First-principles data

## HfZrCu intermetallic [I4mm]
DFT-r2SCAN results
average DOS within approximately ±0.2 eV of the Fermi level: 0.500 states/eV per atom
mean magnitude of the group velocity on the Fermi surface: 3.957 10⁵ m/s

## TiVN$_{2}$ (titanium vanadium nitride) [Pmm2], biaxial ε$_{∥}$ = +1%, (010) plane
LDA (VWN) results
average DOS within approximately ±0.2 eV of the Fermi level: 0.808 states/eV per atom
mean magnitude of the group velocity on the Fermi surface: 2.077 10⁵ m/s

## RhCuAl$_{2}$ intermetallic [P4/mmm]
DFT (LDA) results
average DOS within approximately ±0.2 eV of the Fermi level: 0.306 states/eV per atom
mean magnitude of the group velocity on the Fermi surface: 7.234 10⁵ m/s

## Al$_{3}$NbPtRu$_{4}$Ti [Amm2]
LDA (VWN) results
remark: doubtful
average DOS within approximately ±0.2 eV of the Fermi level: 0.248 states/eV per atom

## Sr$_{2}$RhO$_{4}$ (distrontium rhodate) [I4/mmm]
DFT-PBE results
average DOS within approximately ±0.2 eV of the Fermi level: 0.438 states/eV per atom
spin polarization ratio near the Fermi energy: -48.60 %
maximum spin magnetic moment on a single atom: 0.685 Bohr magnetons

## Ge$_{2}$Ni$_{3}$PdSi$_{2}$ [Pm], -1% uniaxial strain parallel to [100]
DFT-PBEsol results
average DOS within approximately ±0.2 eV of the Fermi level: 0.300 states/eV per atom

## Sr$_{2}$Hg$_{4}$TlIn intermetallic [R-3m], -3.6% [0001] uniaxial strain, lateral dimensions fixed
DFT-PBE results
average DOS within approximately ±0.2 eV of the Fermi level: 0.496 states/eV per atom
total energy per atom referenced to zero strain: 5.837 meV/atom
uniaxial stress (+ tensile, − compressive): -2.074 GPa

## C$_{5}$Si$_{3}$Ti$_{2}$ [R3m]
DFT (LDA) results
average DOS within approximately ±0.2 eV of the Fermi level: 0.345 states/eV per atom

## Cs$_{2}$TlMnF$_{6}$ (cesium thallium manganese fluoride) [Fm-3m]
vdW-DF-C09 results
average DOS within approximately ±0.2 eV of the Fermi level: 0.329 states/eV per atom
spin polarization ratio near the Fermi energy: 100 %
maximum spin magnetic moment on a single atom: 3.662 Bohr magnetons

## FeCoNi2 [Pmmm]
revPBE results
average DOS within approximately ±0.2 eV of the Fermi level: 0.801 states/eV per atom
mean magnitude of the group velocity on the Fermi surface: 3.087 10⁵ m/s
spin polarization ratio near the Fermi energy: -61.94 %
maximum spin magnetic moment on a single atom: 2.670 Bohr magnetons

## Sn$_{2}$PbSi (tin lead silicide) [Pmm2]
PBEsol+D3(BJ) results
remark: doubtful
average DOS within approximately ±0.2 eV of the Fermi level: 0.135 states/eV per atom

## La2Co3 [Cmce]
DFT-PBEsol results
average DOS within approximately ±0.2 eV of the Fermi level: 0.902 states/eV per atom
spin polarization ratio near the Fermi energy: -28.30 %
maximum spin magnetic moment on a single atom: 0.780 Bohr magnetons
lab value: ordered moment 0.35 μB (powder, for Co, neutron diffraction)

## Ge$_{2}$PbSi [P-4m2], (001) biaxial strain, ε$_{∥}$ = +1%, ε$_{⊥}$ = 0
DFT-r2SCAN results
average DOS within approximately ±0.2 eV of the Fermi level: 0.057 states/eV per atom
total energy per atom referenced to zero strain: 1.850 meV/atom
average in-plane stress (tensile positive): 1.299 GPa

## NbMo2CN2 [P-6m2], +0.5% biaxial strain in the (11-20) plane
DFT-PBEsol results
average DOS within approximately ±0.2 eV of the Fermi level: 0.296 states/eV per atom
total energy per atom referenced to zero strain: 1.239 meV/atom
average in-plane stress (tensile positive): 4.064 GPa

## PbGe$_{9}$ (lead germanide) [Imm2], -4.5% [100] uniaxial strain, lateral dimensions fixed
GFN1-xTB (tight binding) results
average DOS within approximately ±0.2 eV of the Fermi level: 0.081 states/eV per atom
total energy per atom referenced to zero strain: 17.88 meV/atom
uniaxial stress (+ tensile, − compressive): -5.082 GPa

## TaNbNi$_{2}$Al$_{4}$ intermetallic [Cm], 2.5 GPa
LAK results
average DOS within approximately ±0.2 eV of the Fermi level: 0.705 states/eV per atom